Calculated properties

* NbO2 (Pbca): r2SCAN volume 10.8 Å³ per atom [lab value: NbO2 (I41/a): volume 11.59 Å³/atom (diffraction)]